When SrAg2Zn in Pnma is calculated with r2SCAN, the electrons per atom (filled shells, Ag 4d) is 9.9, the band centre from the Fermi level (filled shells, Ag 4d) is -4.99 eV, the electrons per atom (filled shells, Zn 3d) is 10 and the band centre from the Fermi level (filled shells, Zn 3d) is -7.51 eV.
When K3Mg2CdCl9 in P-3m1 is calculated with r2SCAN+rVV10, the electrons per atom (filled shells, K 3p) is 6.0, the band centre from the valence band top (filled shells, K 3p) is -11.67 eV, the electrons per atom (filled shells, Cd 4d) is 10, the band centre from the valence band top (filled shells, Cd 4d) is -6.65 eV, the electrons per atom (filled shells, Cl 3p) is 5.8 and the band centre from the valence band top (filled shells, Cl 3p) is -1.37 eV.
When Ra3MgTaNbO9 in P3m1 is calculated with r2SCAN shifted to the HSE06 gap, the onset of direct absorption at 1 per μm is 4.75 eV, the computed onset above band gap is 0.18 eV, the onset of direct absorption at 10 per μm is 4.99 eV, the direct absorption at 589 nm is 0.00 per μm and the efficiency of an ideal solar cell 0.5 μm thick by direct absorption is 0.0 %.
When Pd3AuTe6 in R3 is calculated with r2SCAN+rVV10, the states at Fermi level with spin-orbit coupling is 0.51 per eV per atom.
When Hf2Pd2AlBi in I-42d is calculated with r2SCAN, the electron effective mass is 0.53 electron masses.
We ran HSE06 on Nb2SiTe4 in P-1 and found that its computed least direct gap is 0.63 eV, its computed band gap with spin-orbit coupling is 0.35 eV and its computed least direct gap with spin-orbit coupling is 0.60 eV. When Nb2SiTe4 (monoclinic layered, P21/c) is measured, the band gap is 0.3 eV (single crystal, 77 K, ARPES).
We ran r2SCAN on Hf2MnAl3 in R-3m and found that its log moment slope with log volume is 0.92 and its hydrostatic bulk modulus is 121 GPa.
When Fe2Co4Zn2C in I4/mmm is calculated with r2SCAN, the site moments (Fe) is 2.57 μB, the site moments (Co) is 1.31 μB, the site moments (Zn) is -0.08 μB and the site moments (C) is -0.17 μB.
When Y3ZrIr8 in R3m is calculated with r2SCAN (remark: metallic, and in good metals electrons carry most of the heat), the bulk over shear modulus is 2.29, the longitudinal sound speed is 4.89 km/s, the transverse sound speed is 2.57 km/s, the mean sound speed is 2.87 km/s, the Debye temperature is 329 K and the minimum lattice thermal conductivity is 0.83 W/(m K).
We ran r2SCAN on Cu2SnSeS2 in Cmc21 and found that its mean Bader charge (Cu) is 0.52 e, its mean Bader charge (Sn) is 1.35 e, its mean Bader charge (Se) is -0.70 e and its mean Bader charge (S) is -0.85 e.
We ran r2SCAN on LaPtCuGe2 in I-4m2 and found that its reflectance (450 nm) is 41 %, its reflectance (550 nm) is 45 %, its reflectance (633 nm) is 45 % and its reflectance (650 nm) is 46 %.
When FeCo2B in Pnma is calculated with r2SCAN, the states at the Fermi level is 0.59 per eV per atom.